When ordered CdS0.8Te0.2 (R3m) is calculated with PET-MAD-S 1.6 (machine-learned potential) (remark: without LO-TO splitting), the highest-frequency Γ mode without LO–TO splitting is 294 cm⁻¹. We ran DFT (r2SCAN) on beta-gallium mononitride (P = 3 GPa) (remark: without LO-TO splitting) and found that its highest-frequency Γ mode without LO–TO splitting is 562 cm⁻¹. When GaN (F-43m) at ambient pressure is measured, the highest zone-centre phonon is 552 cm⁻¹. We ran SevenNet-0 (machine-learned potential) on Ti2AlC (R3m) (remark: without LO-TO splitting) and found that its highest-frequency Γ mode without LO–TO splitting is 539 cm⁻¹. When Sc2LuAlO6 (R-3) is calculated with DFT (PBEsol) (remark: without LO-TO splitting), the highest-frequency Γ mode without LO–TO splitting is 659 cm⁻¹. When SrPtSb2 (Cmmm) is calculated with HISS (remark: without LO-TO splitting), the highest-frequency Γ mode without LO–TO splitting is 196 cm⁻¹. We ran DFT (PBEsol) on TaAuAl (P-62m) (remark: without LO-TO splitting) and found that its highest-frequency Γ mode without LO–TO splitting is 290 cm⁻¹. When ScRhGa5 (P4/mmm) is calculated with DFT (PBEsol) (remark: without LO-TO splitting), the highest-frequency Γ mode without LO–TO splitting is 266 cm⁻¹. When Al3PSb2 (I-4m2) (-0.5% biaxial strain in the (110) plane) is calculated with DFT (r2SCAN) (remark: without LO-TO splitting), the highest-frequency Γ mode without LO–TO splitting is 390 cm⁻¹. We ran DFT (PBEsol) on TaMo7 (Cmmm) (remark: without LO-TO splitting) and found that its highest-frequency Γ mode without LO–TO splitting is 267 cm⁻¹. When ZrPdAl (P6_3/mmc) is calculated with DFT (PBEsol) (remark: without LO-TO splitting), the highest-frequency Γ mode without LO–TO splitting is 306 cm⁻¹. When PtCoO2 (R-3m) is calculated with PET-OMat-S (machine-learned potential) (remark: without LO-TO splitting), the highest-frequency Γ mode without LO–TO splitting is 696 cm⁻¹. As measured, it has a highest zone-centre phonon of 728 cm⁻¹ (delafossite, A1g, highest of Raman-active modes only, Raman scattering). We ran DFT (r2SCAN) on tetragonal molybdenum digermanide ([100] axis strained uniaxially by -2.4%) (remark: without LO-TO splitting) and found that its highest-frequency Γ mode without LO–TO splitting is 265 cm⁻¹. When Lu2Pd2Si (Immm) is calculated with DFT (PBEsol) (remark: without LO-TO splitting), the highest-frequency Γ mode without LO–TO splitting is 339 cm⁻¹. We ran HSE12 on TiIr2Ga (Fm-3m) (remark: without LO-TO splitting) and found that its highest-frequency Γ mode without LO–TO splitting is 259 cm⁻¹. We ran DFT (PBEsol) on CsBiSTe (R3m) (remark: without LO-TO splitting) and found that its highest-frequency Γ mode without LO–TO splitting is 203 cm⁻¹. We ran DFT (r2SCAN) on MgTaCo2 (P4/mmm) (-0.8% biaxial strain in the (001) plane) (remark: without LO-TO splitting) and found that its highest-frequency Γ mode without LO–TO splitting is 298 cm⁻¹. When Cu3AsS4 (P-43m) ([110] axis strained uniaxially by +1%) is calculated with PET-OMat-S (machine-learned potential) (remark: without LO-TO splitting), the highest-frequency Γ mode without LO–TO splitting is 310 cm⁻¹. We ran DFT (PBEsol) on Ca2Zn3Se4Te (R3m) (remark: without LO-TO splitting) and found that its highest-frequency Γ mode without LO–TO splitting is 274 cm⁻¹. We ran hybrid DFT (HSE06) on BaScSiF (P4/nmm) (remark: without LO-TO splitting) and found that its highest-frequency Γ mode without LO–TO splitting is 320 cm⁻¹. We ran DFT (r2SCAN) on Hf2Mn3Ga (R-3m) (+0.5% biaxial strain in the (0001) plane) (remark: without LO-TO splitting) and found that its highest-frequency Γ mode without LO–TO splitting is 347 cm⁻¹. We ran hybrid DFT (HSE06) on RbZnAlBr6 (P312) (remark: without LO-TO splitting) and found that its highest-frequency Γ mode without LO–TO splitting is 312 cm⁻¹. We ran DFT (PBEsol) on NiAgCu3 (Imm2) (-3% isotropic strain within the (001) plane) (remark: without LO-TO splitting) and found that its highest-frequency Γ mode without LO–TO splitting is 276 cm⁻¹. When 10H-carborundum (P3m1) (under biaxial strain of +1% in the (10-10) plane, other dimensions fixed) is calculated with DFT (r2SCAN) (remark: without LO-TO splitting), the highest-frequency Γ mode without LO–TO splitting is 941 cm⁻¹. Measurements on unstrained SiC (3-layer polytype, F-43m) find a highest zone-centre phonon of 795 cm⁻¹ (Raman). We ran DFT (r2SCAN) on Al3AsSb2 (P3m1) (P = 2 GPa) (remark: without LO-TO splitting) and found that its highest-frequency Γ mode without LO–TO splitting is 374 cm⁻¹.